DFT results

* 2H delafossite CuAlO2: PBEsol+D3 atomic volume 10 Å³/atom [lab value: volume 9.99 Å³/atom (diffraction)]
* SrC2N2Se2 (C2/c, #15), -1.2% [001] uniaxial strain: PBE+D3(BJ) (remark: doubtful) electron effective mass m* 1.68 mₑ
* ordered NiGe0.25Si0.75 (R3, #146), -1% equibiaxial strain in (0001): MACE-MPA-0 (machine-learned potential) energy relative to the unstrained structure 1.740 meV per atom, ⟨σ∥⟩ (tension positive) -2.421 GPa
* ScH2Cl (P6/mmm, #191): GGA-PBE heat of formation -1.0 eV/atom
* IrCu2Al3 (Cmmm, #65), +2.4% equibiaxial strain in (001): GGA-PBEsol atomic volume 13 Å³/atom
* Sb2SiO5 (Cmc21): GGA-PBE unit cell dimension c 5.403 Å, crystallographic density Dx 5.171 g cm⁻³, average nearest-neighbor distance ⟨dNN⟩ 1.831 Å
* Al4PAs2Sb (P3m1, #156), lattice parameters set to Ga4PAs2Sb values: GFN1-xTB (tight binding) lowest zone-center optical phonon frequency (negative if imaginary) 27.79 cm-1
* ordered Ta0.5Nb0.5N (P4/mmm, #123): PET-OMAD-S (machine-learned potential) (remark: without LO-TO splitting) highest optical phonon frequency at Γ 519 cm-1